According to CHGNet 0.3.0 (machine-learned potential), BiSbSTe2 in Pm, #6 (+0.75% (001) biaxial strain) (remark: doubtful: it relaxed to a cell whose proportions differ from the given one's by over 8%) has a volume per atom of 36.2 A^3/atom. At the revPBE+D3 level, wurtzite zinc(II) selenide shows a volume per atom of 23.1 A^3/atom. Experiment gives ZnSe (P63mc) a volume of 22.39 Å³/atom (diffraction). At the PET-OMat-S (machine-learned potential) level, FeB-type hafnium monosilicide (+1.2% (100) biaxial strain) shows a volume per atom of 17.4 A^3/atom. Measurements on unstrained HfSi (Pnma) find a volume of 16.97 Å³/atom (diffraction). At the PET-OMAD-S+D3(BJ) (machine-learned potential) level, Li2SrTa2O7 in I4/mmm, #139 (uniaxial strain ε = +3% along [001]) shows a volume per atom of 11.6 A^3/atom. In the lab, unstrained Li2SrTa2O7 (I4/mmm) shows a volume of 11.83 Å³/atom (diffraction). According to PET-OMat-S (machine-learned potential), γ-Si3N4 in Fd-3m has a volume per atom of 8.4 A^3/atom. In experiments on Si3N4 (P63/m), the volume is 10.42 Å³/atom (diffraction). At the SevenNet-l3i5 (machine-learned potential) level, Hf3SnO8 in Amm2, #38 shows a volume per atom of 11.5 A^3/atom. According to DFT (PBEsol), Na4RuIrO6 in C2, #5 (uniaxial strain ε = +0.5% along [100]) has a volume per atom of 11.2 A^3/atom. According to PW91, beta-PtAl has a volume per atom of 14.8 A^3/atom. According to DFT (PBE), Nb4Fe2C in Fd-3m has a volume per atom of 14.5 A^3/atom. According to DFT (r2SCAN), Pd in Fm-3m (-3% biaxial strain in the (110) plane) has a volume per atom of 14.7 A^3/atom. Experimentally, unstrained Pd (Fm-3m) has a volume of 14.75 Å³/atom (diffraction). According to DFT (r2SCAN), TiNbO4 in Pmma, #51 (uniaxial strain ε = -0.75% along [010]) has a volume per atom of 18.1 A^3/atom. At the vdW-DF level, Li2ScBiS4 in C2/m shows a volume per atom of 21.0 A^3/atom.